black As; PBE+D3(BJ) (remark: without LO-TO splitting); highest zone-center phonon frequency 252 cm⁻¹ [observed: highest zone-centre phonon 258 cm⁻¹ (orthorhombic, black phosphorus type, Raman spectroscopy)]